First-principles data

SnZrSe₄ (Imma), (110) face, 5.4-Å-thick slab; MS2; VBM depth below vacuum 5.88 eV
PbSb2O6-type CaSb2O6 (P-31m), (11-20) surface, 8.0 Å film; PBE+D3(BJ); E_vac − E_CBM 5.11 eV
AlGa₃As₄ (P3m1), (11-20) face, 4.0-Å-thick slab; GGA-PBEsol; VBM depth below vacuum 5.60 eV
Ta₂Ti (P-3m1), (0001) face, 11.3-Å-thick slab; vdW-DF2; density of states within about 0.2 eV of the Fermi energy 1.541 states/eV per atom
MoZrN₂ (P-6m2), (11-20) face, 5.9-Å-thick slab; GGA-PBEsol; average nearest-neighbor distance 2.078 Å; extent of the slab's atomic coordinates along the surface normal 4.593 Å; minimum interatomic distance 1.988 Å
Mg4SnGeSi2N8 (P1); GGA-PBE; conduction-band effective mass 0.29 m₀
Zn₂HgCd₂S₅ (R3m), neutral vacancy on the S sublattice (VS) (next to 3 Cd and 1 Zn), 30 atoms/cell; PBE0; calculated largest spacing between adjacent energy levels near the Fermi level 2.470 eV; calculated occupied-unoccupied gap 2.470 eV
Ga₅InN₆ (Cm), neutral vacancy on the N sublattice (VN) (site 2 of 6), 36-atom simulation cell, with respect to the elemental phases; DFT-LDA (remark: doubtful: it includes the strain energy of another functional's geometry); formation enthalpy 4.16 eV
VTiO₄ (I-4m2), (100) face, 7.5-Å-thick slab; HSE03; largest atomic spin magnetic moment 0.777 μ_B
TlSe-type InTlTe₂, (101) face, 8.1-Å-thick slab; GGA-PBE; VBM depth below vacuum 4.63 eV
ScBS₃ (I-4m2), (100) face, 6.8-Å-thick slab; GGA-PBEsol; average nearest-neighbor distance 2.064 Å; extent of the slab's atomic coordinates along the surface normal 8.295 Å; minimum interatomic distance 1.878 Å
SrB₆ (Pm-3m), neutral vacancy on the Sr sublattice (VSr), 56 atoms/cell; GGA-PBEsol; calculated occupied-unoccupied gap 0.000 eV
LaSr, film, in (11-20) orientation,, thickness ≈ 12 Å; revPBE; work function Φ 1.22 eV
cubic CdSe (F-43m), (110) face, 12.9-Å-thick slab; HSE; VBM depth below vacuum 6.24 eV [experiment: CdSe (wurtzite, P63mc): ionisation energy 6.62 eV ((110) face, photothreshold)]
BiSbTe (P3m1); PET-MAD-S 1.6 (machine-learned potential); modulus of rigidity (Hill average) 11.42 GPa; isotropic Young's modulus in the Voigt–Reuss–Hill (VRH) scheme 29.30 GPa; single-crystal elastic constant C11 55.54 GPa; single-crystal elastic constant C12 18.56 GPa; single-crystal elastic constant C13 18.32 GPa; single-crystal elastic constant C33 18.32 GPa
VOCl (Pmmn), 2D sheet, 2-layer; PBE+D3(BJ); average nearest-neighbor distance 2.081 Å; vertical height h between the lowest and highest atoms 13.06 Å; mean interlayer distance 7.864 Å
rock-salt BaTe (Fm-3m), (110) face, 7.5-Å-thick slab; HSE06@PBE; calculated direct gap E_g,dir 1.643 eV
BN (P-6m2), sheet, 5 layers; DFT-LDA; E_vac − E_CBM 1.87 eV [experiment: BN (cubic, F-43m): electron affinity -0.3 eV]
AuSrSi₃ (I4mm), Au-site Ag (AgAu), sublattice concentration 1/5; r²SCAN; density of states within about 0.4 eV of the Fermi energy 0.244 states/eV per atom
NbMoS₂Se₂ (P-6m2), Se-site Bi (BiSe), sublattice concentration 1/8; GGA-PBE (remark: doubtful: it includes the strain energy of another functional's geometry); substitution energy 1.41 eV
2H-SnS₂, 2D sheet, layer count 1; LDA (VWN); hole conductivity effective mass (directional harmonic mean) 0.444 m₀
Ti₂WHfO₈ (Cmm2), neutral antisite Hf on the Ti sublattice (HfTi) (site 1 of 2), 24 atoms/cell; GGA-PBEsol; average displacement of first-nearest-neighbor atoms away from the defect site 0.045 Å; largest displacement of a host atom 0.108 Å
α-CsCl (Pm-3m), (110) face, 14.4-Å-thick slab; WC; calculated direct gap E_g,dir 4.578 eV [experiment: bulk CsCl (Pm-3m): band gap 8.3 eV]
GaCuOS (P3m1), (11-20) face, 5.2-Å-thick slab; PBEsol+D3(BJ) (remark: doubtful: it includes the strain energy of another functional's geometry); surface energy 0.82 J m⁻²